Calculated properties

Crystal	Symmetry	System	Theory	Remark	Computed E<sub>gap</sub> [eV]	experiment
Al1 Sn3 V12	Pmmm, No. 47	+2.25% biaxial strain in the (100) plane	SCAN	-	0.0	-
α-germanium(II) selenide	Pnma, No. 62	-	GW (G₀W₀@PBEsol)	-	1.0	band gap 1.2 eV (optical)
Al1 Ga1 In2 Sb4	I-4, No. 82	-	r²SCAN+rVV10	-	0.7	-
In4 S1 Se2 Te1	P3m1, No. 156	-2.4% uniaxial strain along [1-100]	HSE06@PBE	-	0.7	-
Ga4TeSe2S	Cm	-2.4% biaxial strain in the (001) plane	DFT-LDA	doubtful: the gap is so narrow that the bands may be crossed or inverted	0.0	-
GeMgO2	P21/m	-	HSE06@PBE	-	3.2	-
Al1 As1 Ga1 Sb1	P3m1, No. 156	+2% biaxial strain in the (0001) plane	GW (G₀W₀@PBE)	-	0.5	-
Br1 Cl2 Na3	I4/mmm, No. 139	+2% biaxial strain in the (110) plane	r²SCAN+D3(BJ)	-	5.4	-
Mg4 N4 Re1	P-43m, No. 215	-	DFT (PBE)	-	0.0	-
C1 Hf1 N2 Nb2	P3m1, No. 156	-	DFT (PBEsol)	-	0.0	-
cattierite (cobalt disulphide)	-	at 4.5 GPa	r2SCAN meta-GGA	-	0.0	CoS2 (Pa-3) at ambient pressure: band gap 0 eV (a metal, no gap)
Hf2 Si4 Ti1 Zr1	Pm, No. 6	-0.8% biaxial strain in the (010) plane	DFT (PBE)	-	0.0	-
K1 O6 Ta1 Ti2	P4mm, No. 99	-	HSE03	not the ground state	0.0	-
Te5 Tl2	I4/m, No. 87	-1.6% biaxial strain in the (110) plane	r²SCAN+D3(BJ)	-	0.0	-
Cr1 N2 W1	Cm, No. 8	-	DFT (PBEsol)	-	0.0	-
alpha-lithium aluminium oxide	R-3m, No. 166	+1% biaxial strain in the (0001) plane, other dimensions held	WC	-	6.1	-